Calculated properties

| Compound | Symmetry | System | Functional | Volume [Å³/atom] | experiment |
|---|---|---|---|---|---|
| Cs₃AuBr₂ | Immm | - | GGA-PBEsol | 46.1 | - |
| IrPdCuAl | F4̄3m | +1% [110] uniaxial strain | r²SCAN | 13.4 | - |
| scheelite-type calcium molybdenum oxide | - | ε_biax = +0.5% in the (110) plane | r²SCAN | 13.0 | unstrained CaMoO4 (I41/a): volume 12.99 Å³/atom (298 K, diffraction) |
| CdHg6S7 | R3m | - | GGA-PBEsol | 25.3 | - |